{"compound": "C10H11ClN2O2S", "space_group": "P-1", "method": "r²SCAN+rVV10", "rigidity modulus [GPa]": 5.6, "E-modulus [GPa]": 14.6, "Poisson ratio": 0.30, "density [g/cc]": 1.55, "bulk modulus −V(∂P/∂V) [GPa]": 11.4, "universal anisotropic index": 3.7}
{"compound": "TiNb3Mo", "space_group": "Cm", "method": "r2SCAN", "rigidity modulus [GPa]": 44.0, "E-modulus [GPa]": 122, "Poisson ratio": 0.38, "density [g/cc]": 8.14, "bulk modulus −V(∂P/∂V) [GPa]": 176, "universal anisotropic index": 1.0}
{"compound": "Pd3Cu2Ga4", "space_group": "C2/m", "method": "r2SCAN", "rigidity modulus [GPa]": 25.3, "E-modulus [GPa]": 71.4, "Poisson ratio": 0.41, "density [g/cc]": 9.45, "bulk modulus −V(∂P/∂V) [GPa]": 138, "universal anisotropic index": 5.6}
{"compound": "La3Mg7Al4", "space_group": "No. 12", "method": "r2SCAN", "rigidity modulus [GPa]": 30.5, "E-modulus [GPa]": 75.6, "Poisson ratio": 0.24, "density [g/cc]": 3.31, "bulk modulus −V(∂P/∂V) [GPa]": 47.3, "universal anisotropic index": 2.2}
{"compound": "MnIr6Ga5", "space_group": "No. 71", "method": "r2SCAN", "rigidity modulus [GPa]": 93.9, "E-modulus [GPa]": 250, "Poisson ratio": 0.33, "density [g/cc]": 15.6, "bulk modulus −V(∂P/∂V) [GPa]": 243, "universal anisotropic index": 0.08}
{"compound": "Ag2Au9In", "space_group": "No. 123", "method": "r2SCAN", "rigidity modulus [GPa]": 17.4, "E-modulus [GPa]": 50.2, "Poisson ratio": 0.44, "density [g/cc]": 16.4, "bulk modulus −V(∂P/∂V) [GPa]": 136, "universal anisotropic index": 0.68}
{"compound": "C13H15AlN2", "space_group": "No. 2", "method": "r²SCAN+rVV10", "rigidity modulus [GPa]": 5.4, "E-modulus [GPa]": 14.0, "Poisson ratio": 0.29, "density [g/cc]": 1.34, "bulk modulus −V(∂P/∂V) [GPa]": 10.4, "universal anisotropic index": 3.8}
{"compound": "Hf3ZrZn8", "space_group": "No. 156", "method": "r2SCAN", "rigidity modulus [GPa]": 74.7, "E-modulus [GPa]": 186, "Poisson ratio": 0.24, "density [g/cc]": 9.80, "bulk modulus −V(∂P/∂V) [GPa]": 120, "universal anisotropic index": 0.00}
{"compound": "Ba2ScVO6", "space_group": "No. 225", "method": "r2SCAN", "rigidity modulus [GPa]": 103, "E-modulus [GPa]": 256, "Poisson ratio": 0.24, "density [g/cc]": 5.95, "bulk modulus −V(∂P/∂V) [GPa]": 165, "universal anisotropic index": 0.03}
{"compound": "K2Cu5(OH)4Cl8·2H2O", "space_group": "No. 7", "method": "r2SCAN", "rigidity modulus [GPa]": 10.9, "E-modulus [GPa]": 28.5, "Poisson ratio": 0.30, "density [g/cc]": 2.92, "bulk modulus −V(∂P/∂V) [GPa]": 23.8, "universal anisotropic index": 0.28}
{"compound": "quadruple perovskite BiCu3Cr4O12", "space_group": "No. 204", "method": "r²SCAN+U", "rigidity modulus [GPa]": 118, "E-modulus [GPa]": 301, "Poisson ratio": 0.28, "density [g/cc]": 6.81, "bulk modulus −V(∂P/∂V) [GPa]": 225, "universal anisotropic index": 0.05}
{"compound": "LaBiAl2O6", "space_group": "No. 44", "method": "r2SCAN", "rigidity modulus [GPa]": 110, "E-modulus [GPa]": 271, "Poisson ratio": 0.23, "density [g/cc]": 7.52, "bulk modulus −V(∂P/∂V) [GPa]": 165, "universal anisotropic index": 0.68}
{"compound": "LaIrCuGa5", "space_group": "No. 44", "method": "r2SCAN", "rigidity modulus [GPa]": 42.8, "E-modulus [GPa]": 112, "Poisson ratio": 0.31, "density [g/cc]": 8.60, "bulk modulus −V(∂P/∂V) [GPa]": 97.3, "universal anisotropic index": 0.23}
{"compound": "ScCoGa5", "space_group": "No. 123", "method": "r2SCAN", "rigidity modulus [GPa]": 60.3, "E-modulus [GPa]": 152, "Poisson ratio": 0.26, "density [g/cc]": 6.81, "bulk modulus −V(∂P/∂V) [GPa]": 105, "universal anisotropic index": 0.15}
{"compound": "C6H12FeN8O8", "space_group": "No. 2", "method": "r²SCAN+rVV10", "rigidity modulus [GPa]": 10.9, "E-modulus [GPa]": 28.5, "Poisson ratio": 0.31, "density [g/cc]": 1.93, "bulk modulus −V(∂P/∂V) [GPa]": 17.0, "universal anisotropic index": 8.7}
{"compound": "Mn2C", "space_group": "Pbcn", "method": "r2SCAN", "rigidity modulus [GPa]": 92.3, "E-modulus [GPa]": 231, "Poisson ratio": 0.25, "density [g/cc]": 6.43, "bulk modulus −V(∂P/∂V) [GPa]": 155, "universal anisotropic index": 0.08}
{"compound": "AlCrSbO6", "space_group": "P42nm", "method": "r²SCAN+U", "rigidity modulus [GPa]": 111, "E-modulus [GPa]": 288, "Poisson ratio": 0.30, "density [g/cc]": 5.50, "bulk modulus −V(∂P/∂V) [GPa]": 233, "universal anisotropic index": 1.2}
{"compound": "Co2NiPdN", "space_group": "P4/mmm", "method": "r2SCAN", "rigidity modulus [GPa]": 84.5, "E-modulus [GPa]": 224, "Poisson ratio": 0.33, "density [g/cc]": 9.08, "bulk modulus −V(∂P/∂V) [GPa]": 215, "universal anisotropic index": 0.18}
{"compound": "La4MgMo2O12", "space_group": "No. 2", "method": "r²SCAN+U", "rigidity modulus [GPa]": 53.2, "E-modulus [GPa]": 137, "Poisson ratio": 0.29, "density [g/cc]": 6.17, "bulk modulus −V(∂P/∂V) [GPa]": 105, "universal anisotropic index": 0.44}
{"compound": "Er4(Te4O10)(SO4)4", "space_group": "P-1", "method": "r2SCAN", "rigidity modulus [GPa]": 25.0, "E-modulus [GPa]": 57.4, "Poisson ratio": 0.15, "density [g/cc]": 5.09, "bulk modulus −V(∂P/∂V) [GPa]": 23.7, "universal anisotropic index": 1.8}
{"compound": "low-temperature V3O5", "method": "r²SCAN+U", "rigidity modulus [GPa]": 94.0, "E-modulus [GPa]": 245, "Poisson ratio": 0.31, "density [g/cc]": 4.69, "bulk modulus −V(∂P/∂V) [GPa]": 210, "universal anisotropic index": 0.23, "experimental value": "density 4.76 g/cm³ (Magnéli phase), bulk modulus 269 GPa (single crystal, isothermal, linear PV fit, diamond anvil cell XRD)"}
{"compound": "Ca2Al2SiO7", "space_group": "No. 4", "method": "r2SCAN", "rigidity modulus [GPa]": 54.7, "E-modulus [GPa]": 141, "Poisson ratio": 0.28, "density [g/cc]": 3.06, "bulk modulus −V(∂P/∂V) [GPa]": 108, "universal anisotropic index": 0.52, "experimental value": "Ca2Al2SiO7 (alloy, P-421m): bulk modulus 106.1 GPa (synchrotron X-ray diffraction); Ca2Al2SiO7 (gehlenite, P-421m): density 3.04 g/cm³ (from specific gravity)"}
{"compound": "NaSr4Sb3O12", "space_group": "No. 14", "method": "r2SCAN", "rigidity modulus [GPa]": 66.9, "E-modulus [GPa]": 170, "Poisson ratio": 0.27, "density [g/cc]": 5.78, "bulk modulus −V(∂P/∂V) [GPa]": 124, "universal anisotropic index": 0.05, "experimental value": "NaSr4Sb3O12 (cubic): density 5.52 g/cm³"}
{"compound": "C8H17NO2", "space_group": "No. 4", "method": "r²SCAN+rVV10", "rigidity modulus [GPa]": 8.2, "E-modulus [GPa]": 21.1, "Poisson ratio": 0.29, "density [g/cc]": 1.27, "bulk modulus −V(∂P/∂V) [GPa]": 15.8, "universal anisotropic index": 1.1}
{"compound": "LaY5Al3", "space_group": "No. 189", "method": "r2SCAN", "rigidity modulus [GPa]": 31.9, "E-modulus [GPa]": 79.9, "Poisson ratio": 0.25, "density [g/cc]": 4.50, "bulk modulus −V(∂P/∂V) [GPa]": 53.2, "universal anisotropic index": 0.23}
{"compound": "MgFeF4", "space_group": "No. 2", "method": "r²SCAN+U", "rigidity modulus [GPa]": 35.2, "E-modulus [GPa]": 90.4, "Poisson ratio": 0.28, "density [g/cc]": 3.74, "bulk modulus −V(∂P/∂V) [GPa]": 58.4, "universal anisotropic index": 1.6}
{"compound": "Heusler Rh2MnGe", "space_group": "No. 225", "method": "r2SCAN", "rigidity modulus [GPa]": 65.4, "E-modulus [GPa]": 178, "Poisson ratio": 0.36, "density [g/cc]": 10.1, "bulk modulus −V(∂P/∂V) [GPa]": 209, "universal anisotropic index": 1.5}
{"compound": "V6IrAu", "space_group": "No. 200", "method": "r2SCAN", "rigidity modulus [GPa]": 106, "E-modulus [GPa]": 271, "Poisson ratio": 0.27, "density [g/cc]": 10.4, "bulk modulus −V(∂P/∂V) [GPa]": 198, "universal anisotropic index": 0.29}
{"compound": "C12H12Cl4Cu2N6", "space_group": "No. 15", "method": "r²SCAN+rVV10", "rigidity modulus [GPa]": 8.1, "E-modulus [GPa]": 20.8, "Poisson ratio": 0.28, "density [g/cc]": 2.06, "bulk modulus −V(∂P/∂V) [GPa]": 10.1, "universal anisotropic index": 5.0}
{"compound": "ZnMnCr2O6", "space_group": "No. 146", "method": "r²SCAN+U", "rigidity modulus [GPa]": 103, "E-modulus [GPa]": 266, "Poisson ratio": 0.30, "density [g/cc]": 5.45, "bulk modulus −V(∂P/∂V) [GPa]": 218, "universal anisotropic index": 0.04}
{"compound": "Ca2MgSnN", "space_group": "No. 123", "method": "r2SCAN", "rigidity modulus [GPa]": 46.5, "E-modulus [GPa]": 112, "Poisson ratio": 0.20, "density [g/cc]": 3.73, "bulk modulus −V(∂P/∂V) [GPa]": 61.2, "universal anisotropic index": 0.63}
{"compound": "Cs3SiF7", "space_group": "No. 127", "method": "r2SCAN", "rigidity modulus [GPa]": 11.7, "E-modulus [GPa]": 30.7, "Poisson ratio": 0.31, "density [g/cc]": 4.42, "bulk modulus −V(∂P/∂V) [GPa]": 27.0, "universal anisotropic index": 1.4}